First-principles data

PBEsol run on Al2NiRu (P4/mmm, #123) finished: lowest zone-centre optic mode frequency (negative when imaginary) = 170.6 1/cm
PBE run on cubic perovskite cesium cadmium fluoride finished: lowest zone-centre optic mode frequency (negative when imaginary) = 75.05 1/cm
HSEsol run on W2MoO9 (Cmmm, #65) finished: computed lowest direct bandgap = 1.978 eV
PET-OMat-S+D3(BJ) (machine-learned potential) run on Mg3ZnO4 (P4/mmm) finished: Debye temperature from elastic constants = 775.8 K
Tersoff (force field) run on wurtzite silicon carbide, -1.5% strain along [0001], no Poisson relaxation finished: ΔE vs. the undeformed cell = 4.102 meV/atom, uniaxial normal stress (compression negative) = -8.784 GPa
r2SCAN run on high quartz (silica) (remark: doubtful: it includes the strain energy of another functional's geometry) finished: structural energy difference relative to the Cc form = 1.19 meV/atom
PBE run on Sr2ZrTiO6 (P4/mbm) finished: electron band mass = 0.68 m₀
PBE run on α-silicon nitride finished: mean atomic volume = 10.7 Å³ per atom; vs observed: volume = 10.49 Å³/atom (diffraction)
MACE-MPA-0 (machine-learned potential) run on BiZrBaNaO6 (P4/nmm, #129) finished: mean atomic volume = 15.1 Å³ per atom
PBEsol run on Sn4Pb2Se3Te3 (P2/m, #10), (001) plane strained biaxially by -1.2% finished: longest Te–neighbour distance in the first coordination sphere = 3.174 Å, strain along the (001) plane normal = 1.259 %
PBEsol run on Ni3Pt3CoPd (P-4m2, #115) finished: density ρ = 15.02 g/cc, average nearest-neighbor distance = 2.555 Å, cell length a = 3.719 Å, c-axis lattice parameter = 7.408 Å, ⟨dNN⟩ (Pd site, 12-fold coordination) = 2.691 Å
LDA run on AuMn (Pm-3m) (remark: not the ground state) finished: magnetization M = 1.94 μB per atom
MACE-MPA-0 (machine-learned potential) run on Sn3Pb4Se7 (R3m, #160) finished: formation enthalpy = -0.51 eV per atom
LDA run on Mo3WS6Se2 (Cm, #8), at p = 6 GPa finished: mean atomic volume = 16.4 Å³ per atom
PET-OMat-S (machine-learned potential) run on Co3PtSi4 (Pm, #6) finished: Voigt–Reuss–Hill shear modulus = 83.37 GPa, VRH Young's modulus = 217.3 GPa, Hill-averaged Poisson ratio = 0.303, polycrystalline longitudinal elastic wave velocity vl = 6.106 km s⁻¹, transverse sound velocity vt of the polycrystalline aggregate = 3.243 km s⁻¹, Debye temperature from elastic constants = 462.7 K
r2SCAN+rVV10 run on Sc2GeSiO7 (Cm, #8) finished: electron band mass = 2.12 m₀
PET-OMAD-S (machine-learned potential) run on Sn3Si2C3 (Amm2, #38), at p = 3 GPa finished: mean atomic volume = 17.0 Å³ per atom
r2SCAN run on Cd3Sb2 (Pn-3m, #224) finished: computed E_gap = 0.00 eV
r2SCAN+rVV10 run on Fe (Fm-3m), spins alternating (001) planes (remark: doubtful) finished: magnetization M = 0.00 μB per atom; vs observed: Fe (bcc α): saturation moment per atom = 2.2 μB
PET-OMAD-S+D3(BJ) (machine-learned potential) run on Ga3Al3As4Sb2 (Cm, #8) finished: mean atomic volume = 23.9 Å³ per atom
r2SCAN run on CsCl-type RuTi finished: density of states N(E) averaged over approximately EF ± 0.2 eV = 0.233 states/eV per atom, average band velocity magnitude at EF = 6.959 10⁵ m/s
PET-OMat-S (machine-learned potential) run on Ni4CoMn3 (Cmmm, #65), (001) plane strained biaxially by +0.8% finished: ΔE vs. the undeformed cell = 1.333 meV/atom, average in-plane stress (tensile positive) = 2.254 GPa
CHGNet 0.3.0+D3(BJ) (machine-learned potential) run on ordered W0.75Mo0.25Se2 (Pmm2, #25) finished: mean atomic volume = 20.0 Å³ per atom
rev-vdW-DF2 run on MgGeO2 (P4/nmm) finished: computed E_gap = 1.50 eV
r2SCAN run on SnAgCu2 (Fm-3m, #225), (001) plane strained biaxially by +1.5% finished: density of states N(E) averaged over approximately EF ± 0.2 eV = 0.210 states/eV per atom, average band velocity magnitude at EF = 12.75 10⁵ m/s, ΔE vs. the undeformed cell = 1.463 meV/atom, average in-plane stress (tensile positive) = 0.527 GPa
HSE06@PBE run on BiAg6SbSe6 (R3, #146), +3% shear deformation between [11-20] and [1-100] finished: computed E_gap = 1.35 eV
r2SCAN run on Li2Mn3GaO8 (R-3m), at 8 GPa finished: density of states N(E) averaged over approximately EF ± 0.4 eV = 0.181 states/eV per atom, spin polarisation in the vicinity of the Fermi level = -86.49 %, maximum local spin moment = 2.539 μ_B
PBE run on ordered Mg0.5Cd0.5S (P3m1, #156), lattice fixed to that of MgCdSe2 finished: lowest zone-centre optic mode frequency (negative when imaginary) = 71.41 1/cm, average ε∞ = 5.055, polarization-averaged long-wavelength refractive index = 2.248
PET-OMat-S (machine-learned potential) run on AlInPt (F-43m, #216), (001) plane strained biaxially by +3.6% finished: lowest zone-centre optic mode frequency (negative when imaginary) = 137.0 1/cm
PBEsol run on ordered NiP0.5As0.5 (Amm2, #38), uniaxial [010] strain of +4.5% finished: mean atomic volume = 13.2 Å³ per atom
r2SCAN run on InSbTe2Se, isolated sheet (remark: doubtful) finished: IP = 5.62 eV
LDA run on CuRh2 (I4/mcm, #140) finished: magnetization M = 0.44 μB per atom